Computed values

At the PBE+rVV10L level, Ge5Si11 (space group Pm) shows a hole mass (harmonic mean over directions) of 0.168 m_e.
According to PBE, a sheet of MoCl3 (+1.2% biaxial strain in its plane) has an ionization potential of 5.3 eV.
According to PBE, Ge2SSe (space group R-3m) has a density of 5.002 g/cm³, a mean distance to the nearest neighbour of 2.752 Å, a lattice constant a of 3.919 Å, a lattice constant c of 19.19 Å and a mean distance from the Ge site to its 6 nearest neighbours of 2.771 Å.
At the GFN1-xTB (tight binding) level, SnGe11 (space group P3m1) shows an elastic constant C44 of 24.67 GPa, a Poisson's ratio (Hill average) of 0.327, a Vickers hardness (empirical estimate) of 3.984 GPa, a longitudinal speed of sound in a polycrystal of 4.489 km/s, a transverse speed of sound in a polycrystal of 2.275 km/s and an elastic Debye temperature of 260.0 K.
At the HSEsol level, GaAlO3 (space group Cm) (+1.6% uniaxial strain along [001], other dimensions held) shows a computed band gap of 4.8 eV. When GaAlO3 (alloy, R-3c) is measured, the band gap is 6.45 eV (film, XPS energy-loss onset).
According to PBE, MgMnS2 (space group P-4m2) has a computed band gap of 2.1 eV.
At the PET-OMAD-S (machine-learned potential) level, Sr3NBi (space group Pm-3m) shows a lowest optical phonon at the zone centre (negative if imaginary) of 71.61 cm⁻¹.
At the MACE-MPA-0 (machine-learned potential) level, LaY2ScO6 (space group R3) shows a lowest optical phonon at the zone centre (negative if imaginary) of 124.2 cm⁻¹.
According to PET-OMat-S (machine-learned potential), LiAgCl2 (space group P3m1) has a lowest optical phonon at the zone centre (negative if imaginary) of 42.22 cm⁻¹.
At the PBEsol level, a free-standing 2D crystal of Sc2Ge2S5 shows a computed smallest direct gap of 0.854 eV.
According to GW (G₀W₀@PBE), WMoS4 (space group Pmma) (at 4 GPa) has a computed smallest direct gap of 1.663 eV. Experimentally, Mo0.5W0.5S2 (alloy, P63/mmc) at ambient pressure has a smallest direct gap of 1.86 eV (300 K, A exciton transition energy, exciton binding not added).
According to r2SCAN, TaMoN2 (space group P-6m2) (at 6 GPa) has a density of states within about 0.2 eV of the Fermi level of 0.448 states/eV per atom and a mean Fermi velocity of 4.809 10⁵ m/s.
According to PBE+D3(BJ), Zr2SSe3 (space group P-3m1) has a density of 5.303 g/cm³, a mean distance to the nearest neighbour of 2.658 Å, a lattice constant a of 3.634 Å, a lattice constant c of 24.72 Å and a mean distance from the Zr site to its 6 nearest neighbours of 2.671 Å.
According to rigid-ion Morse (force field), rhombohedral BaTiO3 (space group R3m) (+1.6% biaxial strain in the (10-10) plane) (remark: doubtful; without LO-TO splitting) has a top optical phonon of 640 cm⁻¹. When unstrained BaTiO3 (R3m) is measured, the highest zone-centre phonon is 522 cm⁻¹ (single crystal, Raman scattering).
According to optB88-vdW, MoMnAl (space group I4mm) has a volume of 14 Å³ per atom.
At the PBEsol level, a free-standing 2D crystal of W2SeTe3 (+0.75% biaxial strain in its plane) shows an energy relative to the unstrained cell of 1.458 meV/atom and a mean in-plane stress, positive in tension of 1.041 N/m.